Formula	Symmetry	System	measured	Theory	Remark	Result
F$_{12}$Ga$_{4}$Na	No. 204	-	-	r²SCAN	-	ρ 4.04 g/cm³; cohesive energy (E$_{coh}$) 4.10 eV atom⁻¹; DOS(E$_{F}$) 0.061 per eV per atom
NOZr$_{3}$	No. 148	-	-	r²SCAN	-	magnetization M 0.00 μB per atom
BaPTe$_{3}$	No. 14	temperature: 300	-	Boltzmann equation in r2SCAN	-	average κ$_{L}$ at 300 K (BTE, r2SCAN) 0.56 W/m·K; κ$_{lat}$ along the lowest-conductivity axis (T = 300 K, BTE, r²SCAN) 0.47 W/m·K; max-to-min anisotropy ratio of the phonon thermal conductivity at 300 K from r²SCAN BTE calculations 1.57; r2SCAN Boltzmann-equation mean phonon linewidth relative to frequency at 300 K 2.80 %; r2SCAN BTE coherent share of κ$_{lat}$ at 300 K 19.00 %
diamond-cubic germanium	No. 227	-	thermal conductivity 60.2 W/(m K) (diamond, 300 K), thermal conductivity 60 W/(m K) (300 K, handbook value)	r²SCAN	-	a-axis lattice thermal conductivity at 300 K (r2SCAN, phonon BTE) 62.39 W/m·K; phonon thermal conductivity along b at 300 K from r²SCAN Boltzmann transport calculations 62.39 W/m·K; phonon thermal conductivity along the c axis at 300 K from r2SCAN Boltzmann transport calculations 62.39 W/m·K; cutoff MFP giving half of the total lattice thermal conductivity at 300 K by the BTE with the r2SCAN meta-GGA 355.3 nm; directionally averaged lattice thermal conductivity κ$_{l}$ at 300 K for a monoisotopic composition (Peierls–Boltzmann equation, r2SCAN) 70.80 W/m·K; 4-phonon to total scattering rate ratio for heat-carrying modes (phonon BTE, r2SCAN, 300 K) 8.2 %
Ge$_{3}$MgMnO$_{8}$(10$\bar{1}$0) surface	No. 186	-	-	r2SCAN+U	-	surface energy per unit area 1.18 J m⁻²
LiN$_{3}$Ti$_{2}$	No. 12	-	-	r²SCAN	-	magnetization M 0.00 μB per atom
KInTe2	I4/mcm	-	-	r2SCAN with independent particles and HSE06's gap, where absorption reaches 1 per μm	by direct transitions alone, 0.78 eV above the indirect gap	optical absorption edge taken at α = 1 μm⁻¹ 2.50 eV
AlBeInS$_{4}$	No. 82	-	-	r²SCAN	-	bulk modulus K 52 GPa